First-principles data

Q: What does PET-OMAD-S (machine-learned potential) give for CsPbClI2 in Pmmm?
A: The softest optical mode frequency at q = 0 (negative if unstable) is -39.75 1/cm.

Q: What does PBE0@PBE give for rhombohedral Al5BN6 in R3, #146 (+1% (0001) biaxial strain, out-of-plane dimension fixed)?
A: The theoretical energy band gap is 6.2 eV.

Task: estimate the GFN1-xTB (tight binding) result for monoclinic Al6P5As in Cm, #8.
Answer: average volume per atom 23 Å^3/atom

Task: estimate the PBE+D3(BJ) result for trigonal Ga4TeSe3 in P3m1, #156 (+2.4% (0001) biaxial strain, out-of-plane dimension fixed).
Answer: mean distance to the closest neighbouring atom 2.506 angstrom, shortest Ga–neighbor distance in the first coordination shell 2.448 angstrom and maximum distance from Ga to its first-shell neighbors 2.643 angstrom

Q: What does PET-MAD-S 1.6+D3(BJ) (machine-learned potential) give for hexagonal GeSi4C7 in P-6, #174 (remark: doubtful: it relaxed to a cell whose proportions differ from the given one's by over 8%)?
A: The G_VRH is 56.96 GPa, the VRH-averaged elastic modulus E is 143.7 GPa, the c11 is 569.5 GPa, the c12 is 209.8 GPa, the c13 is -7.46 GPa and the c33 is 31.25 GPa.

Q: What does r²SCAN give for orthorhombic Zr3MoN4 in Cmmm, #65 (at 6 GPa)?
A: The DOS near EF (about ±0.2 eV) is 0.263 states/eV per atom.

Q: What does HSE give for cubic Cu2O (copper(I) oxide) in Pn-3m, #224 (at 6 GPa)?
A: The theoretical energy band gap is 2.2 eV.
In the lab, Cu2O (Pn-3m) at ambient pressure shows a band gap of 2.0 eV (bulk).

Q: What does r²SCAN give for monoclinic Zr6CN5 in P2/m, #10?
A: The ΔEf is -1.9 eV per atom.

Q: What does PET-OMAD-S (machine-learned potential) give for rutile hafnia?
A: The softest optical mode frequency at q = 0 (negative if unstable) is 31.37 1/cm.

Task: estimate the GGA-PBE result for tetragonal Li4BN2Cl in P4/mmm, #123.
Answer: ΔEf -0.9 eV per atom

Task: estimate the HSE06@PBE result for monoclinic C2SiN4 in Cc, #9 ([010], [001] shear strain component = +2.25%) (remark: doubtful: the k-points may have missed a band edge, or a crossing of bands).
Answer: theoretical energy band gap 2.9 eV

Q: What does PBE+D3(BJ) give for hexagonal WMoSe4 in P-6m2, #187 (+3.6% (0001) biaxial strain, out-of-plane dimension fixed)?
A: The theoretical energy band gap is 0.6 eV.
As measured, Mo0.5W0.5Se2 (monolayer, P63/mmc) has an optical gap of 1.57 eV (monolayer, 300 K, photoluminescence).

Q: What does GGA-PBEsol give for tetragonal Zr2Ni in I4/mcm, #140?
A: The ΔEf is -0.3 eV per atom.
When it is measured, the formation enthalpy is -112 kJ/mol (powder, calorimetry).

Q: What does HSE06@PBE give for orthorhombic Pb4SSe3 in Pmm2, #25?
A: The theoretical lowest direct bandgap is 0.633 eV.

Q: What does PBE+D3(BJ) give for AlB3N4 in Imm2 (at 1 GPa)?
A: The maximum distance from N to its first-shell neighbors is 1.567 angstrom and the volume change is -3.125 %.

Q: What does GGA-PBE give for tetragonal NbVO4 in I4_1md, #109 (uniaxial strain ∥ [001]: -4.5%, transverse dimensions constant)?
A: The DOS near EF (about ±0.4 eV) is 0.392 states/eV per atom, the spin polarization P close to the Fermi level is 45.26 % and the highest spin moment of any atom is 1.409 μB.

Task: estimate the GLLB-SC result for B3 beryllium telluride.
Answer: conduction-band effective mass 0.36 m_0

Q: What does PBE+D3(BJ) give for rhombohedral PbSnAs2 in R3m, #160?
A: The average volume per atom is 34 Å^3/atom.

Task: estimate the GGA-PBEsol result for monoclinic NbWAs2P2 in Cm, #8 ([001] axis strained uniaxially by -1.5%).
Answer: average volume per atom 16 Å^3/atom

Q: What does GGA-PBEsol give for tetragonal TiNbCu3 in I4mm, #107?
A: The average volume per atom is 14 Å^3/atom.

Task: estimate the LDA result for monoclinic Ti2ZrMoC4 in C2/m, #12.
Answer: DOS near EF (about ±0.2 eV) 0.348 states/eV per atom

Task: estimate the GGA-PBE result for hexagonal ScMnSi in P-62m, #189 (nonmagnetic calculation).
Answer: average volume per atom 15 Å^3/atom

Q: What does GGA-PBE give for B1 titanium monocarbide (+1% (111) biaxial strain) (remark: doubtful)?
A: The ⟨vF⟩ is 5.403 10⁵ m/s.

Q: What does GGA-PBEsol give for a 2D form of TaS2 (tantalum(IV) sulfide) (remark: without LO-TO splitting)?
A: The ω_max(Γ) is 393 1/cm.